| Formula | Symmetry | System | Theory | Result | expt. |
|---|---|---|---|---|---|
| Ba3Mo2As4 | P-1 | - | r2SCAN | volume per atom 29.6 A^3/atom | - |
| CaIr$_5$Si$_3$ | Pnma | - | r2SCAN | E$_f$ -0.82 eV/atom | - |
| TiSi$_3$ | Pmma | - | r2SCAN | volume per atom 15.6 A^3/atom | - |
| GaNbWS$_5$ | Pm | - | r²SCAN+rVV10 | E$_f$ -0.97 eV/atom | - |
| Er$_2$Mn$_2$Fe$_{15}$ | R-3m | - | r2SCAN | crystallographic density D$_x$ 8.12 g/cm³; ΔE vs. competing phases 56 meV per atom; DOS at the Fermi level 0.71 per eV per atom | - |
| Ru$_2$InSb$_5$ | P2$_1$ | - | r²SCAN+rVV10 | volume per atom 24.4 A^3/atom | - |
| Pt | - | - | r2SCAN | bulk modulus B 272 GPa | bulk modulus = 276.4 GPa (300 K, isothermal, reduced from shock-wave data) |
| LiFeAsO4 | Pc | - | r²SCAN+U | largest local moment 3.32 μ_B; magnetisation μ$_{0M}$ 0.00 T; energy gain of the FM state over the most stable alternative spin configuration -1.8 meV per magnetic atom | - |
| AlNb2N3 | P63/mmc | - | r2SCAN | crystallographic density D$_x$ 7.10 g/cm³; ΔE vs. competing phases 59 meV per atom; cohesive energy 6.51 eV/atom; DOS at the Fermi level 0.02 per eV per atom | - |
| HfTiF$_7$ | Amm2 | - | r²SCAN+U | volume per atom 15.0 A^3/atom | - |
| CaAgCoF6 | Cc | - | r²SCAN+U | E$_f$ -2.64 eV/atom | - |
| Mn$_3$Ir$_5$Al$_4$ | P4mm | - | r2SCAN | magnetic moment 0.00 Bohr magnetons per atom | - |
| Ag$_2$BiIO$_6$ | P-1 | - | HSE06 | calculated minimum direct energy gap 2.42 eV | - |
| Mo9Si | P-1 | - | r2SCAN | E$_f$ -0.06 eV/atom | - |
| Zr$_3$RuO | Cmcm | - | r2SCAN | E$_f$ -1.43 eV/atom | - |
| IrP2O5 | P1 | - | r²SCAN+rVV10 | E$_f$ -1.81 eV/atom | - |
| hexagonal La$_2$O$_3$ | P-3m1 | - | HSE06 | calculated VBM–CBM gap 5.29 eV | band gap = 5.4 eV (single crystal, optical absorption edge) |
| MoMnGe | Pnma | double counting: fixed, bands: pbesol, kelvin: 600 | PBEsol+DMFT at 600 K with a fixed double counting, paramagnetic | calculated paramagnetic-phase band gap from dynamical mean-field theory 0.0 eV; largest persistent on-site moment along one axis in the paramagnetic DMFT solution 1.89 μ_B; maximum instantaneous local moment along a single axis (DMFT) 2.59 μ_B | - |
| Li$_2$V$_3$AlC$_{28}$S$_8$ | R-3 | - | r2SCAN | crystallographic density D$_x$ 2.56 g/cm³; ΔE vs. competing phases 59 meV per atom; cohesive energy 6.50 eV/atom; DOS at the Fermi level 0.10 per eV per atom | - |
| Cd$_2$Ta$_2$O$_7$ | Fd-3m | - | HSE06 | calculated minimum direct energy gap 4.09 eV; calculated energy gap including spin-orbit interaction 3.62 eV | band gap = 3.35 eV |
| ScGeBO$_5$ | P6$_3$/mmc | - | r2SCAN | crystallographic density D$_x$ 3.98 g/cm³; ΔE vs. competing phases 283 meV per atom; cohesive energy 5.98 eV/atom | - |
| BaTaNS$_2$ | P4mm | - | r²SCAN+rVV10 | shear modulus 47 GPa; E 118 GPa | - |
| perovskite InCrO$_3$ | - | - | r²SCAN+U | crystallographic density D$_x$ 6.78 g/cm³ | - |
| La$_3$ZrN$_4$ | P-1 | - | r2SCAN | volume per atom 16.9 A^3/atom | - |